DFT results

Compound	Symmetry	System	Functional	Remark	Result	measured
Mg3 O1 Sn1	No. 221	with the lattice vectors of Mg3GeO	PBEsol	without LO-TO splitting	highest phonon wavenumber at q = 0 (without LO–TO splitting) 423 cm⁻¹	-
Ba1 Cd1 Zn1	No. 12	-	HISS	-	V/N 30 A^3/atom	-
Cu1 Fe2 Pt1	No. 123	-	rev-vdW-DF2	-	magnetic moment 1.5 μ_B/atom	-
Al3 Co2 Mg1	No. 123	with the lattice vectors of MgRu2Al3	r²SCAN	-	average distance from each atom to its closest neighbor 2.586 Å; Co-site bond length averaged over the 8 nearest neighbours 2.548 Å	-
Al2 Ga1 Sb3	No. 31	-	revTPSS	-	computed band gap E_g 1.0 eV	-
Mg1 Sc1 Zr4	No. 65	-	r²SCAN	-	V/N 23 A^3/atom	-
Au2NiIn	I4/mmm	on the lattice of Au2AgIn	AM05	-	density of states within about 0.2 eV of the Fermi energy 0.588 states/eV per atom; ⟨v_F⟩ 6.706 10⁵ m/s; largest atomic spin magnetic moment 0.000 μ_B	-
Pt8 Zr1	No. 139	-	r²SCAN+SOC	-	density of states within about 0.2 eV of the Fermi energy 0.884 states/eV per atom	-
Ge1 S2 Se6 Sn3	No. 156	-	r²SCAN+D3(BJ)-ATM	-	V/N 25 A^3/atom	-
Ca2 La2 O2 S3	No. 12	-	vdW-DF	-	electron effective mass m* 1.07 mₑ	-
C1 Ge3 Si2	No. 44	-	r²SCAN	without LO-TO splitting	highest phonon wavenumber at q = 0 (without LO–TO splitting) 651 cm⁻¹	-
Ag2 Cs2 Hf1 S1 Se3	No. 1	-	PBEsol	-	G_H 14.02 GPa; aggregate Young's modulus Y (VRH) 35.37 GPa; maximum zone-centre vibrational frequency of the computational cell 349.2 cm⁻¹; mixing energy relative to Cs2Ag2HfSe4 and Cs2Ag2HfS4 in the C222 structure 0.653 meV per atom; Poisson's ratio ν_H in the Hill approximation 0.262; speed of sound (longitudinal, polycrystalline) 2.747 km/s	-
TiMoAu	P4/nmm	-	SCAN	-	density of states within about 0.2 eV of the Fermi energy 0.494 states/eV per atom	-
In1 La3 S1	No. 221	-	r²SCAN-L	-	V/N 33 A^3/atom	-
zinc telluride	No. 216	under uniaxial strain of -1.6% in the [111] direction	r²SCAN	-	V/N 28 A^3/atom	unstrained ZnTe (F-43m): volume = 28.08 Å³/atom (diffraction)
ZnHgSe2	P3m1	-	r²SCAN	-	formation energy -0.5 eV atom⁻¹	-